Simulation summary

compound	symmetry	functional	volume [A^3/atom]	measured
gadolinium scandium gallium oxide (Gd3Sc2Ga3O12)	Ia-3d, cubic	r2SCAN meta-GGA	12.4	-
disilver sulfate (Ag2SO4)	Fd-3m, cubic	r2SCAN meta-GGA	12.5	Ag2SO4 (Fddd): volume = 13.40 Å³/atom (diffraction)
barium calcium oxide (Ba3CaO4)	R-3c, rhombohedral	r2SCAN meta-GGA	20.0	-
K-Cu-Sn compound KCuSn2	Cmcm, orthorhombic	r2SCAN meta-GGA	27.5	-
iron(III) sulfate fluoride (Fe(SO4)F)	C2/c, monoclinic	r2SCAN+U	11.9	-
Ba3Ga2Sb4	Pnma	HSEsol	33.7	-
Mg4TeSe2S	P-4m2, tetragonal	r2SCANh	26.9	-
CoGa2O4	Fd-3m	r2SCAN+U	10.4	-
Ca-Rh-Bi compound CaRhBi2	P4/nmm, tetragonal	DFT (PBEsol)	24.6	-
Lu-Zn-Sn compound LuZnSn	P63/mmc, hexagonal	r2SCAN meta-GGA	22.0	-
bismuth sulfide (Bi3S4)	R-3m, rhombohedral	optB86b-vdW	26.2	-
Mg2SeS	P-4m2, tetragonal	r2SCAN meta-GGA	24.4	-